* Ta2Si (I4/mcm), +3% biaxial strain in the (110) plane, other dimensions held: GGA-PBEsol resistivity at 300 K 45.6 μΩ cm [measured: unstrained Ta2Si (C16, I4/mcm): resistivity 124 μΩ cm]
* CaF2-type cobalt disilicide, uniaxial strain ∥ [001]: -2%: r²SCAN resistivity at 300 K 8.9 μΩ cm [measured: unstrained CoSi2 (Fm-3m): resistivity 15 μΩ cm (single crystal, 298 K, high residual resistivity from defects)]
* L12 TiPd3: GGA-PBEsol resistivity at 300 K 11.8 μΩ cm
* SrCdSi (P-6m2, no. 187): GGA-PBEsol resistivity at 300 K 59.2 μΩ cm
* B2 RuAl (Pm-3m), -0.8% uniaxial strain along [110]: GGA-PBEsol resistivity at 300 K 6.7 μΩ cm [measured: unstrained RuAl (Pm-3m): resistivity 14.3 μΩ cm (polycrystal, 300 K, van der Pauw)]
* Ti2NbC2N (I4mm, no. 107): GGA-PBEsol resistivity at 300 K 19.7 μΩ cm
* Mo (Im-3m), +1.5% shear strain between [110] and [001]: GGA-PBEsol resistivity at 300 K 5.3 μΩ cm [measured: unstrained Mo (Im-3m): resistivity 5.2 μΩ cm (293 K)]
* fluorite-type AuIn2: GGA-PBEsol resistivity at 300 K 7.8 μΩ cm [measured: resistivity 6.3 μΩ cm (273 K)]
* hexagonal hafnium diboride, uniaxial strain ∥ [0001]: -2.4%: r²SCAN resistivity at 300 K 4.9 μΩ cm [measured: unstrained HfB2 (P6/mmm): resistivity 8.8 μΩ cm (293 K)]
* TiHfCO (P4/mmm, no. 123): r²SCAN resistivity at 300 K 23.6 μΩ cm
* B2 NiGa (Pm-3m, no. 221): r²SCAN resistivity at 300 K 10.3 μΩ cm
* antiperovskite Sc3InN (Pm-3m, no. 221): r²SCAN resistivity at 300 K 21.5 μΩ cm